Calculated properties

Co-Pt compound CoPt (Pm-3m) | PET-OMat-S (machine-learned potential) | volume 13.6 Å³/atom; vs experiment: CoPt (P4/mmm): volume = 13.34 Å³/atom (diffraction)
hexagonal zinc telluride (P6<sub>3</sub>mc) | LDA | Hill shear modulus 25.48 GPa | Young's modulus (Voigt–Reuss–Hill average) 66.21 GPa | stiffness matrix element C11 91.86 GPa | stiffness matrix element C12 40.72 GPa | stiffness matrix element C13 30.23 GPa; vs experiment: ZnTe (F-43m): shear modulus = 23.5 GPa, Young's modulus = 61.1 GPa
zinc tin nitride (P3m1) | CHGNet 0.3.0 (machine-learned potential) | stiffness matrix element C44 19.01 GPa | Voigt-Reuss-Hill Poisson ratio ν<sub>VRH</sub> 0.370 | longitudinal acoustic velocity (polycrystalline average) 4.655 km/s | transverse wave speed c<sub>T</sub> in a polycrystalline solid 2.112 km/s | elastic Debye temperature θ<sub>D</sub> 293.6 K
TaMo<sub>2</sub>B<sub>6</sub> (tantalum molybdenum boride) (P6/mmm) | PBEsol | volume 8.8 Å³/atom
Ti<sub>2</sub>InC MAX phase, at 9 GPa | PBEsol | lattice parameter a 3.053 Å | c-axis lattice parameter 13.73 Å | density 6.667 g/cm^3 | average distance from each atom to its closest neighbor 2.290 Å | smallest first-neighbour distance of titanium 2.079 Å | first-shell Ti bond distance (max.) 2.079 Å; vs experiment: Ti2InC (MAX phase, P63/mmc) at ambient pressure: a = 3.13, c = 14.06 Å; Ti2InC (P63/mmc) at ambient pressure: density = 6.2 g/cm³ (theoretical density from lattice parameters)
K<sub>3</sub>SI (R3) | PBE | elastic Debye temperature θ<sub>D</sub> 147.0 K
MnIrNiIn (F-43m) | PET-OMat-S (machine-learned potential) | stiffness matrix element C11 155.8 GPa | stiffness matrix element C12 164.7 GPa | stiffness matrix element C44 81.30 GPa
Pt<sub>3</sub>PdGe<sub>4</sub> (platinum palladium germanide) (Pm), under uniaxial strain of -1% in the [010] direction | PBE | density of states N(E) averaged over approximately E<sub>F</sub> ± 0.2 eV 0.273 states/eV per atom | strain energy 0.581 meV atom⁻¹ | σ (uniaxial, tension positive) -1.060 GPa
HfSnS<sub>4</sub> (hafnium tin sulfide) (P3m1) | GLLB-SC | electron effective mass 0.59 m₀
boron nitride (Fmm2), biaxially strained by +0.75% in the (010) plane | GFN1-xTB (tight binding) | softest optical mode frequency at q = 0 (negative if unstable) 643.0 cm^-1
Au<sub>6</sub>CSi<sub>2</sub> (P-62m) | PBEsol (remark: doubtful) | density of states N(E) averaged over approximately E<sub>F</sub> ± 0.2 eV 0.348 states/eV per atom
PbZnSeTe (P3m1) | PBEsol | ΔH<sub>f</sub> -0.31 eV/atom
Hf<sub>3</sub>ZrSe<sub>8</sub> (hafnium zirconium selenide) (P2/m) | mBJ | calculated energy gap 0.75 eV
Cd<sub>4</sub>Sn<sub>2</sub>SiGeO<sub>12</sub> (R-3) | RPBE (remark: doubtful: it includes the strain energy of another functional's geometry) | ΔH<sub>f</sub> -1.30 eV/atom
InAlP<sub>2</sub> (indium aluminum phosphide) (R3m), biaxially strained by +2% in the (0001) plane | GFN1-xTB (tight binding) | volume 24.6 Å³/atom
Hf<sub>2</sub>ZrSiO<sub>8</sub> (Cm), in the Hf<sub>2</sub>ZrTiO<sub>8</sub> lattice | HSE06 | calculated energy gap 4.66 eV